AgCd2GaS4 (Pmn2_1) was studied in LAK, where its lattice constant a equals 8.333 Å, its unit-cell edge length b equals 7.026 Å and its cell parameter along the c axis equals 6.733 Å. When it is measured, a = 8.139, b = 6.939, c = 6.601 Å (on the paper's own axes).
normal spinel magnesium aluminium oxide was studied in DFT (r2SCAN), where its volume equals 9.5 Å³/atom. Experiment gives MgAl2O4 (Fd-3m) a volume of 9.45 Å³/atom (diffraction).
rutile tin(IV) oxide was studied in revPBE+D3, where its optical dielectric constant equals 4.68. As measured, it has an electronic permittivity of 4 (rutile).
TbMnO3 (Pnma) was studied in DFT (r2SCAN), where its volume equals 11.3 Å³/atom. In the lab, it shows a volume of 11.43 Å³/atom (diffraction).
Within revPBE+D3, cementite (triiron carbide) (Pnma) is found to have an E_f of 0.02 eV/atom. In experiments on it, the formation enthalpy is 25.1 kJ/mol (298 K).
Within r2SCAN+rVV10, V2GeC (P63/mmc) is found to have an E_f of -0.56 eV/atom.
Within r2SCAN0, triclinic disilver dimolybdate is found to have a lattice constant a of 6.031 Å, a unit-cell edge length b of 7.559 Å, a cell parameter along the c axis of 7.682 Å, an interaxial angle alpha of 111.08 °, an interaxial angle β of 92.90 ° and a unit cell angle ∠(a, b) of 112.88 °. In experiments on Ag2Mo2O7 (P-1), a = 6.091, b = 7.459, c = 7.667 Å (single crystal, 150 K, single-crystal XRD, on the paper's own axes).
NiAs-type PtPb was studied in r2SCAN0, where its volume equals 21.6 Å³/atom. Measurements on it find a volume of 21.49 Å³/atom (diffraction).
Within DFT (r2SCAN), Zr5Ge3 (P6_3/mcm) is found to have a lattice constant a of 8.086 Å and a cell parameter along the c axis of 5.614 Å. In experiments on it, a = 8.01 Å (D8_8).
tetraboron carbide (Cm) was studied in DFT (PBEsol), where its incompressibility equals 245 GPa. As measured, B4C (R-3m) has a bulk modulus of 234.9 GPa (ceramic, 298 K, ultrasonic).
Within revPBE, chalcopyrite zinc germanium diphosphide (I-42d) is found to have an isotropic shear modulus of 47.6 GPa, an aggregate Young's modulus of 116 GPa, a Poisson's ratio of a randomly oriented polycrystal of 0.222, a stiffness matrix element C11 of 114 GPa, a stiffness matrix element C12 of 46.4 GPa and a stiffness matrix element C13 of 48.2 GPa.
yttrium hexaboride (Pm-3m) was studied in MS2, where its E_f equals -0.41 eV/atom.